Computed values

According to r²SCAN, CuHfPb (space group No. 62) ((100) biaxial strain, ε = -2%) has an average volume per atom of 19.0 Å3/atom.

At the r²SCAN level, Au₂SbSn (space group No. 123) shows an average volume per atom of 23.1 Å3/atom.

At the WC level, S₅TeZn₆ (space group No. 146) shows an enthalpy of formation of -0.70 eV atom⁻¹.

According to GGA-PBEsol, BaSrMgGa2Bi4 (space group Cm) has an enthalpy of formation of -0.50 eV atom⁻¹.

At the N12 level, FeGaMnW (space group No. 93) shows an average volume per atom of 12.4 Å3/atom.

At the LDA level, CrN₆Nb₃Zr₂ (space group No. 156) (nonmagnetic calculation) shows a density of states within about 0.4 eV of the Fermi energy of 0.490 states/eV per atom.

At the GGA-PBEsol level, Ruddlesden–Popper Ba₃Hf₂S₇ (space group No. 139) shows a theoretical minimum direct energy gap of 0.834 eV.

At the PET-OMat-S (machine-learned potential) level, CaSe₂Te (space group No. 99) shows an enthalpy of formation of -0.81 eV atom⁻¹.

According to r²SCAN, Mg₂STe₃Zn₂ (space group No. 160) has a calculated density of 4.317 g cm⁻³, a mean nearest-neighbor separation of 2.587 Å, an a-axis length of 4.307 Å, a c of 42.68 Å and an average distance from the Mg site to its 4 nearest neighbors of 2.697 Å.

According to r²SCAN, Mo₃V₂W₂ (space group No. 12) ((001) in-plane biaxial strain of -2.25%, no out-of-plane cell relaxation) has a mean nearest-neighbor separation of 2.621 Å, a shortest W–neighbor distance in the first coordination shell of 2.617 Å and a maximum distance from W to its first-shell neighbors of 2.709 Å.

According to r²SCAN, GeTi4C4Sn (space group I-4) has an enthalpy of formation of 0.01 eV atom⁻¹.

As measured, HgN3O6Tl (R3) has a = 7.73 Å (powder X-ray diffraction). At the HSE level, HgN₃O₆Tl (space group No. 146) shows an a-axis length of 7.840 Å, a c of 9.463 Å, a calculated density of 5.371 g cm⁻³ and a mean nearest-neighbor separation of 1.516 Å.

According to WC, Fe₂S₂SeTe (space group No. 6) has a density of states within about 0.2 eV of the Fermi energy of 0.241 states/eV per atom.

At the HSE03+SOC level, AuLa₃N₃ (space group No. 123) (+0.75% [100] uniaxial strain) shows a density of states within about 0.2 eV of the Fermi energy of 0.232 states/eV per atom, a strain-induced change in total energy of 0.517 meV atom⁻¹ and an applied uniaxial stress (σ > 0 for tension) of 1.223 GPa.

According to r²SCAN, SrHgF4 (space group Cmcm) has an electron effective mass of 0.54 m₀.

According to M06-SX, SrGeS2 (space group P4/mmm) has an average volume per atom of 24.4 Å3/atom.